Computed values

| formula | symmetry | system | method | remark | result | measured |
|---|---|---|---|---|---|---|
| trigonal BiGeSBr$_3$ | P3m1 | - | r2SCAN+D4 | - | density 5.11 g/cm³; energy above competing phases 75 meV/atom | - |
| rhombohedral Pd$_7$Be | R3 | - | r²SCAN | - | spin polarisation of the current, negative for the minority spin 0.0 %; lowest plasma frequency of any direction 2.03 eV; highest plasma frequency of any direction 2.21 eV; resistivity times mean free path 18.9 10⁻¹⁶ Ω m²; resistivity times mean free path, along the best axis 16.3 10⁻¹⁶ Ω m²; resistivity times mean free path, along the worst axis 20.5 10⁻¹⁶ Ω m² | - |
| monoclinic RbVTeO$_6$ | P2$_1$ | - | r²SCAN | - | energy of formation -1.87 eV per atom | - |
| monoclinic Mg$_2$TaN$_3$ | C2/c | - | r2SCAN with independent particles and HSE06's gap, where absorption reaches 1 per μm | by direct transitions alone, 1.14 eV above the indirect gap | photon energy at which absorption reaches 1 per μm 2.75 eV | - |
| tetragonal Sr$_2$CaWO$_6$ | I4/m | - | HSE06 | - | volume 13.8 Å³ per atom | Sr2CaWO6 (P21/c): volume = 13.84 Å³/atom (293 K, diffraction) |
| orthorhombic CNBr | Pmmn | - | r2SCAN+D4 | - | density 2.66 g/cm³; energy above competing phases 525 meV/atom | density = 2.015 g/cm³ (293 K) |
| monoclinic HgHfCl$_4$ | C2/c | - | r²SCAN | - | density-of-states mass of the electrons 5.49 mₑ; electron mass in the lightest direction in r2SCAN 2.30 mₑ; electron mass in the heaviest direction 7.10 mₑ; electrons' distance to the next band at their edge 0.00 eV; density-of-states mass of the holes 4.33 mₑ; hole mass in the lightest direction 0.48 mₑ | - |
| orthorhombic Ca$_2$SnSe$_4$ | Cmmm | - | r2SCAN+rVV10 with independent particles and HSE06's gap, where absorption reaches 1 per μm | - | photon energy at which absorption reaches 1 per μm 1.41 eV | - |
| NaLi3Zr2N4 | P3m1 | - | r²SCAN | - | net moment 0.00 μB per atom | - |
| rhombohedral TiWC$_2$ | R$\bar{3}$m | - | r²SCAN | - | share of sunlight that a flat surface absorbs 40 %; plasmonic quality −ε1/ε2 at 450 nm 0.00; reflectance at 450 nm 38 %; contrast of the reflectance between polarisations at 450 nm 2 points | - |
| Sr(N3)2 | Fddd | compare: mixture | RPBE against the same mixture | - | energy in RPBE above the mixture of its competing phases 109 meV per atom | - |
| orthorhombic Li$_2$PtH$_2$ | Immm | - | r²SCAN | - | volume 9.9 Å³ per atom | - |
| cotunnite-type PbBr$_2$ | Pnma | - | DD-RSH-CAM with spin-orbit coupling | - | computed band gap 4.05 eV | optical gap = 3.97 eV (8 K, polarized reflectance) |
| 2H-MoTe$_2$ | P6$_3$/mmc | - | vdW-DF3-opt2 | - | density 7.72 g/cm³; energy above competing phases -79 meV/atom | density = 7.7 g/cm³ |
| rhombohedral Mg$_3$MoO$_6$ | R$\bar{3}$ | - | r2SCAN+U | - | net moment 0.00 μB per atom | - |
| chalcopyrite AgAlTe$_2$ | - | - | PBE0 | - | computed band gap 2.72 eV | band gap = 2.3 eV |